Computed values

## SnSi<sub>7</sub>C<sub>8</sub> (P3m1), biaxially strained by -0.8% in the (0001) plane
GFN1-xTB (tight binding) results
energy relative to the unstrained cell: 2.299 meV/atom
mean in-plane stress, positive in tension: -4.063 GPa

## Fe<sub>2</sub>Mn (C2/m)
MACE-MPA-0 (machine-learned potential) results
remark: doubtful
bulk modulus: 122 GPa

## TiV4Si3 (I4/mcm), -1.2% biaxial strain in the (001) plane
r2SCAN results
lattice constant a: 9.394 Å
lattice constant c: 4.726 Å
density: 5.350 g/cm³
mean distance to the nearest neighbour: 2.440 Å
shortest distance from Si to its first shell of neighbours: 2.363 Å
longest distance from Si to its first shell of neighbours: 2.732 Å

## B1 InAs
PBE results
volume: 23.7 Å³/atom
experimental value: InAs (F-43m): volume 27.79 Å³/atom (diffraction)